First-principles data

h-InYO3
functional: an optimally tuned hybrid (PBE-based)
tuned share of exact exchange at short range: 26.1 %
spread of the Wannier function that it's tuned on: 1.19 Å²

In2NiCa(170) slab [Cmcm, orthorhombic], no spin
functional: r2SCAN meta-GGA
surface energy: 0.85 J/m2

CrGaO3 [R-3, rhombohedral]
functional: r2SCAN meta-GGA
largest atomic moment: 2.39 μB
magnetisation: 0.00 T
lead of parallel spins over the best other order: -49 meV per magnetic atom

RuIn8Si7O28 [Cm, monoclinic]
functional: B3LYP
net magnetic moment: 0.00 μB/atom

trirutile Ta2MgO6
functional: HSE06 hybrid DFT
calculated band gap: 4.47 eV
observed: optical gap 4.28 eV (at an unstated temperature, from the absorption edge in transmission, on a single crystal)

SrCa(CO3)2 [Pmc21]
functional: r2SCAN meta-GGA
density: 3.34 g/cm³
energy above competing phases: 3 meV/atom
cohesive energy: 6.06 eV/atom

monoclinic wolframite NbScO4
functional: DD-RSH-CAM with spin-orbit coupling
calculated excess of the least direct gap over the band gap by DD-RSH-CAM: 0.06 eV

RuLa5Te4 [I4/m, tetragonal], neutral lanthanum vacancy defect, La-rich
functional: r2SCAN+rVV10
formation energy: 2.56 eV

IrFe3Hf2(10-10) slab [P63/mmc, hexagonal]
functional: r2SCAN meta-GGA
remark: on (10−10), with the saddle 0.85 eV below the gas
barrier to splitting gaseous H2O in r2SCAN: 0.00 eV

AgPtPS2 [Cmc21]
functional: r2SCAN meta-GGA
bulk modulus: 110 GPa

PtMg3 [P63cm, hexagonal]
functional: r2SCAN meta-GGA
volume: 18.8 Å³/atom
observed: PtMg3 (P63/mmc): volume 18.87 Å³/atom (diffraction)

Mo2HfO8 [P-31c, trigonal]
functional: HSE06 hybrid DFT
calculated least direct gap: 4.76 eV

Al4NiHo [Cmcm, orthorhombic]
functional: r2SCAN meta-GGA
spin polarisation of the current, negative for the minority spin: 0.00 %
lowest plasma frequency of any direction: 2.91 eV
highest plasma frequency of any direction: 5.22 eV
resistivity times mean free path: 16.6 10⁻¹⁶ Ω m²
resistivity times mean free path, along the best axis: 12.2 10⁻¹⁶ Ω m²
resistivity times mean free path, along the worst axis: 33.6 10⁻¹⁶ Ω m²

wurtzite LiCl
functional: r2SCAN+rVV10
calculated band gap: 6.64 eV
observed: LiCl (Fm-3m): band gap 9.5 eV (approximate, exciton absorption not clearly separated, optical absorption)

HfLaSbO6 [P312, trigonal]
functional: r2SCAN meta-GGA
volume: 14.4 Å³/atom

Ru16MnSi15 [Fm-3m, cubic]
functional: r2SCAN meta-GGA
bulk modulus: 278 GPa